| Formula | Symmetry | System | expt. | Theory | Remark | Top optical phonon [cm⁻¹] |
|---|---|---|---|---|---|---|
| ordered Si₀.₂₅Ge₀.₇₅O₂ | P-4 | (001) biaxial strain, ε = -1.2% | - | DFT (PBEsol) | without LO-TO splitting | 1009 |
| Al₂WO₆ | P-31m | pressurized to 7.5 GPa | - | r2SCAN meta-GGA | without LO-TO splitting | 909 |
| BaSc₂S₂Se₂ | Cccm | - | - | r2SCAN meta-GGA | without LO-TO splitting | 383 |
| strontium telluride (SrTe) | Pm-3m | with the lattice vectors of BaTe | - | vdW-DF3-opt2 | without LO-TO splitting | 45 |
| cubic boron arsenide | F-43m | (110) biaxial strain, ε = +2% | unstrained BAs (zinc blende, F-43m): highest zone-centre phonon 698 cm⁻¹ (single crystal, 294 K, Raman spectroscopy) | r2SCAN meta-GGA | without LO-TO splitting | 688 |
| AuNiO₂ | R-3m | - | - | DFT (PBEsol) | without LO-TO splitting | 570 |
| ThSi2-type YSi2 | I41/amd | +1.5% biaxial strain in the (001) plane, other dimensions held | - | PET-OMat-S (machine-learned potential) | without LO-TO splitting | 369 |
| Gd₃AlC | Pm-3m | (001) biaxial strain, ε = -1.2% | - | r2SCAN meta-GGA | without LO-TO splitting | 288 |
| bismuth sulfobromide (BiSBr) | P2₁/m | under biaxial strain of +1.6% in the (100) plane, other dimensions fixed | BiSBr (Pnma): highest zone-centre phonon 287 cm⁻¹ (at room temperature, by Raman spectroscopy, on crystals) | HSE06+D3 | without LO-TO splitting | 285 |
| Fe₂AlSi | P4/mmm | under biaxial strain of -3.6% in the (100) plane, other dimensions fixed | - | DFT (PBEsol) | without LO-TO splitting | 453 |
| ordered HgSe₀.₅S₀.₅ | C2/m | - | - | DFT (PBEsol) | without LO-TO splitting | 265 |
| ScInW2N6 | Pm | -3% biaxial strain in the (100) plane, other dimensions held | - | HSE06 hybrid DFT | without LO-TO splitting | 1042 |
| YScIn₆ | P4/mmm | - | - | HSE06 hybrid DFT | without LO-TO splitting | 187 |
| InAlSb2 | R3m | - | - | r2SCAN meta-GGA | without LO-TO splitting | 319 |
| YHfZr₂ | P4/mmm | - | - | PET-OMat-S (machine-learned potential) | without LO-TO splitting | 145 |
| ScPt₂Ga | P6₃/mmc | - | - | r2SCAN meta-GGA | without LO-TO splitting | 216 |
| L12 TiIr₃ | - | - | - | DFT-LDA | without LO-TO splitting | 217 |
| CuSnBi | P6₃mc | pressurized to 1 GPa | - | PET-MAD-S 1.6 (machine-learned potential) | without LO-TO splitting | 173 |
| calcium oxide (CaO) | - | uniaxial [110] strain of +1.6% | unstrained CaO (Fm-3m): highest zone-centre phonon 295 cm⁻¹ (infrared dielectric response) | DFT-LDA | without LO-TO splitting | 300 |
| NbPtS₃Se | P3m1 | - | - | r2SCAN+rVV10 | without LO-TO splitting | 368 |
| Ca₃Ag₂ | P-3m1 | - | - | DFT (PBEsol) | without LO-TO splitting | 181 |
| SrInAs | P3m1 | - | - | DFT (PBEsol) | without LO-TO splitting | 166 |
| ordered Ba₀.₅Sr₁.₅Zn | P4mm | - | - | DFT (PBEsol) | without LO-TO splitting | 115 |
| VPt | P2₁/m | - | - | HSE06 hybrid DFT | without LO-TO splitting | 254 |
| CaAu₂GeS₄ | I222 | - | - | DFT-LDA | doubtful: it relaxed to a cell whose proportions differ from the given one's by over 8%; without LO-TO splitting | 377 |
| cubic hafnium(IV) nitride | - | uniaxial [110] strain of +3% | - | r2SCAN meta-GGA | without LO-TO splitting | 702 |
| FeIr2Cd3 | P4/mmm | on the lattice of FeIr2Al3 | - | DFT (PBEsol) | without LO-TO splitting | 338 |
| MnRh₂Al₃ | P4/mmm | - | - | SevenNet-0 (machine-learned potential) | without LO-TO splitting | 363 |
| ZrTaC | R3m | - | - | r2SCAN meta-GGA | without LO-TO splitting | 629 |
| BaAl₂AgGe | I4mm | - | - | DFT (PBEsol) | without LO-TO splitting | 274 |
| SrCaAu₂Al₂ | P-3m1 | - | - | SevenNet-0 (machine-learned potential) | without LO-TO splitting | 239 |
| NaSc₂BiO₆ | R3 | - | - | HSE06 hybrid DFT | without LO-TO splitting | 668 |